r2SCAN gives orthorhombic Co3InY3 in Cmcm a bulk modulus of 68 GPa. DSH gives C22H12N2O2S in P-1 (at 4 GPa) a theoretical band gap of 1.8 eV. r2SCAN+D3(BJ) gives monoclinic C7Cl5N in Pc an electron effective mass of 2.63 m_e. r2SCAN gives Sn3InO in Cmcm a density of 7.159 g/cm³, a mean distance to the nearest neighbour of 2.630 Å, a lattice constant a of 3.241 Å, a lattice constant b of 13.80 Å, a lattice constant c of 10.11 Å and a mean distance from the Sn site to its 2 nearest neighbours of 2.492 Å. r2SCAN predicts that monoclinic Nb3O10V in Pm has a formation energy of -2.8 eV/atom. r2SCAN predicts that monoclinic BiCa2O6Ru in C2/m has a largest spin moment on one atom of 2.070 μB. PBEsol+DMFT predicts that orthorhombic Ba2Pb4PdPt in Amm2 has a largest lasting moment of a d shell in the paramagnet of 0.010 μB, a largest instantaneous moment of a d shell of 0.634 μB and a mass enhancement of the quasiparticles of 1.002. rVV10 gives C2H6Se6 in P21/c an electron effective mass of 1.31 m_e. r2SCAN predicts that thiospinel CuRh2S4 has a theoretical band gap of 0.0 eV. In the lab, it shows a band gap of 0 eV (a metal, no gap). r2SCAN predicts that monoclinic F2NbO8Ti2V in Cm has a theoretical band gap of 2.7 eV. HSE06 predicts that Zn4S2SeTe in Pm has a volume of 23 Å³/atom. PBEsol predicts that rhombohedral NaInO2 (sodium indate) in R-3m (-1.6% uniaxial strain along [1-100]) has an energy relative to the unstrained cell of 1.890 meV/atom and a uniaxial stress, positive in tension of -3.089 GPa. PET-OMat-S (machine-learned potential) gives rhombohedral Mo5Nb2 in R-3m a formation energy of -0.1 eV/atom. PBEsol predicts that Cu2ZnGeSTe3 in Cm (+2.4% biaxial strain in the (001) plane, other dimensions held) has a theoretical band gap of 0.0 eV. Hartree-Fock gives Ag4C4N4Te3S in Pm (+4.5% biaxial strain in the (001) plane) an onset of strong absorption (10 per μm) of 8.928 eV, a reflectance at 589 nm of 6.028 %, a refractive index at 589 nm of 1.651, a refractive index at 193 nm of 1.810 and an extinction coefficient at 193 nm of 0.000. HSE06 predicts that tetragonal CdPb4Se5 in I4/mmm (+2% biaxial strain in the (110) plane) has a volume of 29 Å³/atom. OFR2 gives trigonal CrKO8S2 in P-3 a largest spin moment on one atom of 2.787 μB. MACE-MPA-0 (machine-learned potential) predicts that rhombohedral Sc2Te3 (scandium sesquitelluride) in R-3c has a formation energy of -1.2 eV/atom. SevenNet-l3i5 (machine-learned potential) gives orthorhombic Fe2InY2 in Cmmm (-1.6% biaxial strain in the (010) plane) an energy relative to the unstrained cell of 3.355 meV/atom and a mean in-plane stress, positive in tension of -1.612 GPa. rev-vdW-DF2 predicts that rhombohedral As (arsenic) in R-3m has a volume of 28 Å³/atom. In the lab, As (Cmce) shows a volume of 22.13 Å³/atom (diffraction). r2SCAN+rVV10 gives trigonal MoSeTe3Zr in P3m1 (+1.5% shear strain between [11-20] and [0001]) a density of states within about 0.4 eV of the Fermi level of 0.274 states/eV per atom, an energy relative to the unstrained cell of 0.172 meV/atom and a shear stress of 0.130 GPa. GLLB-SC predicts that NOCl in Pnma has a theoretical smallest direct gap of 3.133 eV. r2SCAN predicts that Mg3CdZn2Se6 in Cm has a formation energy of -1.1 eV/atom. r2SCAN predicts that tetragonal AgIr4Ni3 in P-4m2 (on the lattice of Co4Ni3Ag) has a theoretical band gap of 0.0 eV. r2SCAN gives tetragonal In11Ti5 in P4mm a volume of 21 Å³/atom. r2SCAN predicts that RbIBr6 in R-3m has a hole mass (harmonic mean over directions) of 0.165 m_e and a median energy of the optical transitions of 1.426 eV. HSE06 gives monoclinic N6Zn in C2 (+0.8% biaxial strain in the (010) plane) a theoretical smallest direct gap of 5.168 eV, a hole mass (harmonic mean over directions) of 1.882 m_e, an energy relative to the unstrained cell of 0.028 meV/atom and a mean in-plane stress, positive in tension of 0.233 GPa. rev-vdW-DF2 predicts that hexagonal MoS4Se2Ta2 in P-6m2 has a volume of 20 Å³/atom. r2SCAN+rVV10 predicts that tetragonal As3Pd4Sr2 in I-4m2 (at 6 GPa) has a density of states within about 0.2 eV of the Fermi level of 0.410 states/eV per atom. MVS gives rhombohedral ClF6Na in R-3 an onset of strong absorption (10 per μm) of 3.575 eV, a reflectance at 589 nm of 9.721 %, a refractive index at 589 nm of 1.906, an extinction coefficient at 589 nm of 0.000, a refractive index at 193 nm of 1.486 and an extinction coefficient at 193 nm of 0.338. MACE-MPA-0 (machine-learned potential) gives Ni2Se3S in C2/m (C2/m order with 33% unlike pairs) (remark: doubtful: it includes the strain energy of another functional's geometry) a formation energy of -0.2 eV/atom. r2SCAN predicts that hexagonal AlFe6Ge2 in P-62m has a density of states within about 0.2 eV of the Fermi level of 0.457 states/eV per atom, a spin polarisation near the Fermi level of -52.30 % and a largest spin moment on one atom of 2.760 μB.